First-principles data

rocksalt calcium monotelluride; HSE06; calculated band gap: 2.34 eV; vs observed: optical gap = 4.1 eV
Ru₃W [P4/mmm]; HSE06; θ_D from elastic constants: 485.8 K
phi-AgIn₂ [I4/mcm]; LDA; volume: 21.1 A^3/atom; vs observed: volume = 22.17 Å³/atom (diffraction)
S₂SeTe₃Zn₆ [P1]; N12-SX (remark: doubtful: it includes the strain energy of another functional's geometry); ΔH_mix relative to Zn₃SSe₂ (Cc) and Zn₃STe₂ (Cc): 8.420 meV per atom
NaH4WNS4 [I-4]; rVV10; average electron effective mass: 0.85 m_0
BrIMg₄N₂ [R3̄m]; PET-MAD-S 1.6 (machine-learned potential); lowest zone-centre optic mode frequency (negative when imaginary): 44.46 cm-1
InGaAl4N3P3 [Cm], -3% uniaxial strain along [100]; HSE06; volume: 15.5 A^3/atom
NbPt₂S₂Se₄ [P3m1]; rVV10; formation energy per atom: -0.54 eV/atom
Ag₂Si₂Sr [I4/mmm]; MS-PBEl (remark: doubtful: it includes the strain energy of another functional's geometry); formation energy per atom: -0.26 eV/atom
Ag₂CoO₂S₂Sr₂ [I4/mmm]; MACE-MPA-0 (machine-learned potential) (remark: without LO-TO splitting); highest optical phonon frequency at Γ: 386 cm-1
Au2ZnSnTe4 [I-42m]; HSE06; calculated band gap: 0.00 eV
GaMoNi [I4mm]; PBEsol; elastic tensor component C13: 186.8 GPa; elastic tensor component C33: 233.0 GPa; elastic tensor component C44: 128.7 GPa; polarization-averaged intraband plasma energy: 4.966 eV; intraband plasma energy for polarisation parallel to the basal plane: 5.356 eV; Drude plasma energy ħω_p along the c axis: 4.075 eV